DFT results

LaCo4Sn3Sb9 (space group R3)
functional: r2SCAN+rVV10
shear elastic modulus: 67 GPa
tensile modulus: 163 GPa

ordered Ge0.9375Si0.0625 (space group F-43m)
functional: r2SCAN
shear elastic modulus: 56 GPa
tensile modulus: 134 GPa

K4Sr28Pb11Bi28 (space group P23)
functional: r2SCAN+rVV10
shear elastic modulus: 10 GPa
tensile modulus: 26 GPa

Mg4RhCu (space group I422)
functional: r2SCAN
shear elastic modulus: 36 GPa
tensile modulus: 92 GPa

YNb3O6 (space group P6322)
functional: r2SCAN
shear elastic modulus: 108 GPa
tensile modulus: 268 GPa

MgTlBi (space group P4/nmm)
functional: r2SCAN+rVV10
shear elastic modulus: 7 GPa
tensile modulus: 20 GPa

Ti4SiN3 (space group R-3m)
functional: r2SCAN
shear elastic modulus: 151 GPa
tensile modulus: 372 GPa

La5Rh3 (space group Pnma)
functional: r2SCAN
shear elastic modulus: 8 GPa
tensile modulus: 23 GPa

fergusonite neodymium niobate
functional: r2SCAN
shear elastic modulus: 49 GPa
tensile modulus: 130 GPa

RbNaCaI3Br (space group Pnma)
functional: r2SCAN
shear elastic modulus: 7 GPa
tensile modulus: 17 GPa

YAlF6 (space group Fm-3m)
functional: r2SCAN
shear elastic modulus: 44 GPa
tensile modulus: 115 GPa

Zr4CN3 (space group P63/mmc)
functional: r2SCAN
shear elastic modulus: 149 GPa
tensile modulus: 373 GPa

In3As2P (space group P3m1)
functional: r2SCAN+rVV10
shear elastic modulus: 30 GPa
tensile modulus: 78 GPa

magnesium orthovanadate (Mg3V2O8) (space group R-3m)
functional: r2SCAN
shear elastic modulus: 71 GPa
tensile modulus: 179 GPa

SmRhSe3 (space group Pnma)
functional: r2SCAN
shear elastic modulus: 40 GPa
tensile modulus: 105 GPa

wolframite-type magnesium tungstate
functional: r2SCAN+U
shear elastic modulus: 70 GPa
tensile modulus: 182 GPa

Nb3V3O8 (space group Cm)
functional: r2SCAN+U
shear elastic modulus: 88 GPa
tensile modulus: 223 GPa

YCu3Te3 (space group R-3)
functional: r2SCAN
shear elastic modulus: 15 GPa
tensile modulus: 42 GPa

Y4ZrRu2N (space group C2/c)
functional: r2SCAN
shear elastic modulus: 38 GPa
tensile modulus: 102 GPa

PbMnSBr2 (space group Cmcm)
functional: r2SCAN+U+rVV10
shear elastic modulus: 20 GPa
tensile modulus: 50 GPa

CsB2PO6 (space group Pna21)
functional: r2SCAN
shear elastic modulus: 30 GPa
tensile modulus: 67 GPa

MoRe4N3 (space group P63/mmc)
functional: r2SCAN
shear elastic modulus: 224 GPa
tensile modulus: 569 GPa

aluminum (Al)
functional: r2SCAN
shear elastic modulus: 42 GPa
tensile modulus: 110 GPa
experimental value: shear modulus = 26.1 GPa, Young's modulus = 70 GPa (fcc)

Y3Au3Bi4 (space group I-43d)
functional: r2SCAN+rVV10
shear elastic modulus: 39 GPa
tensile modulus: 101 GPa

HoCuAsO (space group P4/nmm)
functional: r2SCAN
shear elastic modulus: 36 GPa
tensile modulus: 94 GPa

Sr2PaP3 (space group C2/c)
functional: r2SCAN+rVV10
shear elastic modulus: 42 GPa
tensile modulus: 105 GPa

NaCaAt3 (space group R3c)
functional: r2SCAN
shear elastic modulus: 7 GPa
tensile modulus: 18 GPa

wolframite-type scandium tantalate (space group P2/c), spin polarisation off
functional: r2SCAN+U
shear elastic modulus: 79.3 GPa
tensile modulus: 209 GPa

NaGeNbO5 (space group Cc)
functional: r2SCAN+rVV10
shear elastic modulus: 45 GPa
tensile modulus: 115 GPa

BeAlBS4 (space group I-4)
functional: r2SCAN
shear elastic modulus: 54 GPa
tensile modulus: 133 GPa

Zn4BeO5 (space group P21)
functional: r2SCAN
shear elastic modulus: 57 GPa
tensile modulus: 153 GPa

AgScSeS (space group R3m)
functional: r2SCAN+rVV10
shear elastic modulus: 20 GPa
tensile modulus: 54 GPa